SevenNet-0 (machine-learned potential) gives Nb2WCN2 in P3m1 (+1.6% uniaxial strain along [0001]) a strain energy of 3.971 meV per atom and a uniaxial stress (+ tensile, − compressive) of 7.231 GPa.
PBE predicts that Au$_{2}$K$_{3}$O$_{2}$Rb$_{3}$ in P$\bar{4}$m2 (uniaxial strain ∥ [110]: +2.4%) has a strain energy of 1.250 meV per atom and a uniaxial stress (+ tensile, − compressive) of 0.553 GPa.
PET-OMAD-S (machine-learned potential) gives MoSi$_{6}$W$_{2}$ in C222 ((100) plane strained biaxially by +2.4%) (remark: without LO-TO splitting) a highest-frequency Γ mode without LO–TO splitting of 386 cm⁻¹.
When Br3CdCs (P63/mmc) is measured, the optical gap is 4.1 eV (experimental value quoted from earlier work). LDA (VWN) predicts that Br$_{3}$CdCs in P6$_{3}$/mmc has a calculated min. direct gap of 2.602 eV.
PBEsol predicts that O$_{8}$Si$_{3}$Sn in C2 ((001) plane strained biaxially by -3.6%, remaining dimensions unchanged) has a calculated min. direct gap of 3.444 eV.
PBEsol predicts that GeSi$_{6}$Sn in R3m ((0001) plane strained biaxially by +1.2%) has a calculated min. direct gap of 0.281 eV.
PBEsol predicts that GeSi in Imm2 (uniaxial [100] strain of +1.6%, laterally clamped) has a strain energy of 2.608 meV per atom and a uniaxial stress (+ tensile, − compressive) of 2.541 GPa.
PET-OMat-S (machine-learned potential) predicts that Ag$_{3}$In$_{2}$Ni$_{3}$Sb$_{2}$ in Pmm2 has a volume per atom of 20.0 A^3/atom.